Computed values

vdW-DF-cx gives NbIr3 (space group Pm-3m) a stiffness matrix element C44 of 274.5 GPa, an isotropic Poisson ratio (VRH) of 0.239, a vL (polycrystal) of 5.859 km s⁻¹, a vt (polycrystal) of 3.432 km s⁻¹ and a θD from the mean sound velocity of 462.2 K.
r2SCAN meta-GGA predicts that TiSiC2 (space group P6_3mc) (remark: doubtful: it includes the strain energy of another functional's geometry) has an E_f of -0.2 eV per atom.
GFN1-xTB (tight binding) predicts that GeSi2N4 (space group Pm) ((001) biaxial strain, ε∥ = +2%, ε⊥ = 0) has an electron effective mass of 0.79 m_e.
r2SCAN+rVV10 predicts that CdI2-type ferrous bromide has a net magnetic moment μ of 0.0 μB per atom. Measurements on it find a saturation moment per atom of 1.416 μB (in a saturating field, 4.2 K, magnetization above the metamagnetic transition at 3.15 T).
DFT-LDA gives Ge3Si (space group P3m1) a V/N of 22 Å³ per atom.
PET-MAD-S 1.6 (machine-learned potential) gives defect chalcopyrite cadmium thiogallate (space group I-4) ([100] axis strained uniaxially by +1.5%) an energy relative to the unstrained structure of 0.612 meV/atom and a uniaxial stress (+ tensile, − compressive) of 0.605 GPa.
DFT (PBEsol) gives Ga (space group Cmce) (+1% biaxial strain in the (100) plane) (remark: doubtful: the k-mesh, or the interpolation on it, may be too coarse) a V/N of 20 Å³ per atom. Measurements on unstrained Ga (Cmce) find a volume of 19.59 Å³/atom (diffraction).
PBE+D3(BJ) gives Sb (space group Cmce) (at 2 GPa) a calculated electronic band gap of 0.0 eV. As measured, Sb (amorphous) at ambient pressure has a band gap of 0.1 eV.
SevenNet-l3i5 (machine-learned potential) predicts that Pt3NiSi4 (space group Pmc2_1) has a V/N of 15 Å³ per atom.
LDA (VWN) gives NaScO2 (space group I4_1/amd) a hole eff. mass (directional harmonic avg.) of 1.317 m_e.
HSEsol predicts that a 2D form of SbVSe4 (uniaxial strain of +1.6% in the sheet plane, transverse to the shortest primitive vector, no Poisson relaxation) has a calculated electronic band gap of 0.0 eV.
DFT (PBE) gives cubic strontium hafnate (under an applied pressure of 12 GPa) a vL (polycrystal) of 6.827 km s⁻¹, a vt (polycrystal) of 3.819 km s⁻¹ and a θD from the mean sound velocity of 533.5 K. When SrHfO3 (orthorhombic perovskite, Pnma) at ambient pressure is measured, the longitudinal speed of sound is 6118 m/s (ceramic, 298 K, 91% dense, ultrasonic pulse-echo), the transverse speed of sound is 3531 m/s (ceramic, 298 K, 91% dense, ultrasonic pulse-echo) and the Debye temperature is 490 K (ceramic, from elastic constants, 91% dense, ultrasonic pulse-echo).
PET-OMat-S (machine-learned potential) gives Au4GaSb (space group R3) a V/N of 20 Å³ per atom.
DFT-LDA gives BaSrZr2O6 (space group P4/mmm) (-3% equibiaxial strain in (001)) an energy relative to the unstrained structure of 35.10 meV/atom and an average in-plane stress (tensile positive) of -14.18 GPa.
DFT (PBEsol) predicts that La2Ru3Pt3B4 (space group P6/mmm) (-3% equibiaxial strain in (10-10)) has a V/N of 13 Å³ per atom.
DFT (PBEsol) predicts that CdZnSi2S6 (space group R3) (under +3.38% shear between [11-20] and [1-100]) has a calculated electronic band gap of 1.4 eV.
DFT (PBE) gives CdSnO3 (cadmium metastannate) (space group Pnma) (+2.25% uniaxial deformation along [010], cell otherwise fixed) a calculated Eg^dir of 0.504 eV. As measured, unstrained CdSnO3 (Pnma) has a band gap of 3.0 eV (powder).
DFT (PBEsol) predicts that ZrSi2O6 (space group C2) has an E_f of -3.0 eV per atom.
MACE-MPA-0 (machine-learned potential) gives NaYC2O6 (space group C2) a K0 of 52 GPa.
r2SCAN meta-GGA gives HfZrGe2O8 (space group C2/m) (keeping the HfZrTi2O8 lattice) a hole eff. mass (directional harmonic avg.) of 1.135 m_e.
MACE-MPA-0 (machine-learned potential) gives Cs2WI6 (space group Fm-3m) a minimum optical phonon frequency ω_min at the Γ point (imaginary modes negative) of 15.55 1/cm.
PW91 predicts that HfW2TiSi8 (space group Amm2) has a V/N of 15 Å³ per atom.
DFT (PBEsol) predicts that LiSbSe2 (space group P3m1) has an E_f of -0.5 eV per atom.
DFT (PBEsol) predicts that SnGe (space group P3m1) (-2.4% uniaxial strain along [0001]) has a V/N of 28 Å³ per atom.
BLYP gives Fe3Co3Si2 (space group R3m) ((0001) biaxial strain, ε∥ = +1%, ε⊥ = 0) a N(E) within ~0.2 eV of EF of 0.473 states/eV per atom, a spin polarization near EF of -10.82 % and a maximum local spin moment of 2.748 μB.
DFT-LDA gives GeSi3C4 (space group P3m1) (keeping the PbSi3C4 lattice) a calculated electronic band gap of 2.1 eV.
r2SCAN meta-GGA predicts that NaLaSn2O6 (space group Fm-3m) (under an applied pressure of 10 GPa) has a V/N of 12 Å³ per atom.
r2SCAN meta-GGA predicts that B2 TiOs (space group Pm-3m) has a K0 of 268 GPa.
PBE+D3(BJ) predicts that P4S3Se3 (space group Cm) has a unit-cell parameter a of 12.80 angstrom, a cell parameter along the b axis of 3.479 angstrom, a lattice parameter c of 8.918 angstrom, a ρ of 3.822 g cm⁻³, an average distance from each atom to its closest neighbor of 2.307 angstrom and a ∠(a, c) of the conventional cell of 92.06 deg.
vdW-DF gives In2GaAlSb4 (space group Cm) (remark: doubtful: it includes the strain energy of another functional's geometry) an E_f of -0.1 eV per atom.
GFN1-xTB (tight binding) gives CuPt-ordered GaAlAs2 (+3.6% equibiaxial strain in (0001)) an energy relative to the unstrained structure of 20.69 meV/atom and an average in-plane stress (tensile positive) of 3.833 GPa.
PBE+D3(BJ) predicts that W2Mo2SeTe7 (space group Pm) (+2% equibiaxial strain in (001)) has a longest W bond length in the first coordination shell of 2.909 angstrom and an out-of-plane strain ε⊥ for the (001) orientation of -2.216 %.